Computed values

Within DFT (r2SCAN), orthorhombic RuAg (Pmma) is found to have a theoretical band-gap energy of 0.0 eV.

Within optB88-vdW, tetragonal Ca2AgGa (P4/mmm) is found to have a V/N of 25 Å³ per atom.

ZnAlAsTe (R3m) was studied in DFT (PBEsol) (remark: doubtful), where its mean high-frequency relative permittivity equals 9.660, its average lattice thermal conductivity at room temperature equals 19.57 W/(m K), its lattice contribution to the thermal conductivity normal to the c axis at room temperature equals 20.94 W/(m K), its lattice thermal conductivity parallel to c (300 K) equals 16.83 W/(m K), its average κL at room temperature (isotopically pure) equals 20.16 W/(m K) and its directionally averaged long-wavelength refractive index equals 3.108.

Within SOGGA, delta-AuSn (P6_3/mmc) (ε = +1% along [11-20], all other strain components zero) is found to have a frequency of the lowest Γ-point optical mode (negative values denote imaginary frequencies) of 53.85 cm⁻¹.

LaNbO4 (P2/c) was studied in MACE-MPA-0+D3(BJ) (machine-learned potential), where its heat of formation equals -3.3 eV/atom.

Within SevenNet-0 (machine-learned potential), tetragonal MoZnAl2 (I-4m2) is found to have a V/N of 15 Å³ per atom.

Within LDA (VWN), rhombohedral Sr2BiSbO6 (R-3) is found to have a reciprocal of the direction-averaged inverse hole effective mass of 1.113 m0.

NbReSeTe3 (P3m1) was studied in rVV10, where its V/N equals 26 Å³ per atom.

Within DFT (PBEsol), beta-hafnium chloronitride is found to have a heat of formation of -2.0 eV/atom.

In the lab, CuGaSe2 (I-42d) shows a volume of 21.76 Å³/atom (293 K, diffraction). Within MS-B86bl, chalcopyrite CGSe is found to have a V/N of 22 Å³ per atom.

Within DSH, KHF (C2/m) is found to have a theoretical lowest direct bandgap of 12.65 eV.

Within PET-OMat-S (machine-learned potential), hexagonal TiPt6Si4 (P-6m2) is found to have a K0 of 191 GPa.

Within PET-OMat-S (machine-learned potential), rhombohedral Hf3Al5B (R32) is found to have a Hill shear modulus of 57.86 GPa, an E_VRH of 149.1 GPa, a highest Gamma-point phonon wavenumber of the calculated cell of 455.2 cm⁻¹, a polycrystalline Poisson's ratio ν (Hill average) of 0.288, a polycrystalline longitudinal sound velocity of 5.053 km/s and a shear sound speed (polycrystalline) of 2.756 km/s.

hexagonal Ti3Ni2Zn3 (P-62m) (fixed Ti3Ni2Au3 cell) was studied in PBEsol+DMFT, where its largest local d moment surviving at long times in the paramagnet equals 0.281 μ_B, its largest unscreened (instantaneous) d-shell local moment equals 1.711 μ_B and its QP mass enhancement equals 1.251.

Within DFT (PBEsol), tetragonal Ba2Ca8ZnCd (I4/mmm) is found to have a DOS near EF (about ±0.4 eV) of 1.169 states/eV per atom, a Hill shear modulus of 10.27 GPa, an E_VRH of 26.04 GPa, a highest Gamma-point phonon wavenumber of the calculated cell of 176.7 cm⁻¹, a mixing energy relative to BaCa4Zn and BaCa4Cd in the P4/mmm structure of 2.324 meV atom⁻¹ and a polycrystalline Poisson's ratio ν (Hill average) of 0.267.

Zr3CoAu5Al3 (Imm2) was studied in DFT (PBEsol), where its DOS near EF (about ±0.4 eV) equals 0.377 states/eV per atom.